Simulation summary

[rev-vdW-DF2] titanium rhenium sulfide TiReS₄ in No. 164: calculated electronic band gap = 0.0 eV
[PBEsol+DMFT] gold nickel silicide Au₃Ni₄Si in No. 123, at a pressure of 9 GPa: calculated electronic band gap = 0.0 eV
[LDA] intermetallic MoCo in No. 166 (remark: not the ground state): calculated electronic band gap = 0.0 eV
[sX-LDA] HfZrMoTiO₈ in No. 16: calculated electronic band gap = 2.1 eV
[HSE06+D3] BiN₂F₅ in No. 71: calculated electronic band gap = 4.5 eV
[HSE06] intermetallic TiNb₄ in No. 12, +1.6% [100] uniaxial strain: calculated electronic band gap = 0.0 eV
[SCAN] vanadium nickel germanide VNiGe in No. 187, [0001]–[1-100] shear strain: +1.5%: calculated electronic band gap = 0.0 eV
[HSE06] Nb2GaSn3 in Fdd2: calculated electronic band gap = 0.0 eV
[SCAN+rVV10] intermetallic PdIn in No. 12: calculated electronic band gap = 0.0 eV [experiment: PdIn (B2, Pm-3m): band gap 0 eV (a metal, no gap)]
[r2SCAN+rVV10] CrRhPd6 in P4/mmm, -2% biaxial strain in the (110) plane (remark: doubtful): calculated electronic band gap = 0.0 eV
[rVV10] hafnium zirconium tantalum selenide HfZrTaSe₆ in No. 8, lattice parameters set to HfZrTaS₆ values: calculated electronic band gap = 0.0 eV
[HSE06] calcium titanium oxide Ca₃Ti₂O₇ in No. 36, (001) biaxial strain, ε = -0.75%: calculated electronic band gap = 4.0 eV [experiment: unstrained Ca3Ti2O7 (Cmc21): band gap 3.94 eV (single crystal, 300 K, optical absorption)]
[WC+SOC] L12 TaCo₃ in No. 221, [001]–[110] shear strain: +2.25%: calculated electronic band gap = 0.0 eV
[M05-2X] Te₂Se in No. 160: calculated electronic band gap = 2.6 eV
[HSE06] cubic ZnO₂, +3% strain along [110], no Poisson relaxation: calculated electronic band gap = 4.2 eV [experiment: ZnO2 (Pa-3): band gap 4.6 eV (nanostructure, optical absorption)]
[rev-vdW-DF2] lithium calcium chloride LiCaCl₃ in No. 36: calculated electronic band gap = 5.3 eV
[r2SCAN] Nb₂Mo₂CN₃ in No. 156, +2.4% strain along [0001], no Poisson relaxation: calculated electronic band gap = 0.0 eV
[PBEsol] intermetallic IrNiCu₉Al in No. 156: calculated electronic band gap = 0.0 eV
[HSEsol] Sb₂S₃ in No. 167, at a pressure of 0.5 GPa: calculated electronic band gap = 1.7 eV [experiment: Sb2S3 (Pnma) at ambient pressure: band gap 1.7 eV (0 K)]
[rev-vdW-DF2] rhombohedral CrCl3 in R-3: calculated electronic band gap = 1.6 eV [experiment: optical gap 1.76 eV (single crystal, low-temperature absorbance)]
[GW (G0W0@PBE)] MgGeO₃ in No. 99: calculated electronic band gap = 3.7 eV [experiment: MgGeO3 (Pbca): optical gap 5.68 eV (polycrystal, 295 K, diffuse reflectance)]
[LDA] In₅AlP₄Sb₂ in No. 156: calculated electronic band gap = 0.0 eV
[B1WC] FePSe in No. 14, -1.5% [001] uniaxial strain: calculated electronic band gap = 1.3 eV
[HSE06] UBC in No. 63, (001) biaxial strain, ε = +1.6%: calculated electronic band gap = 0.0 eV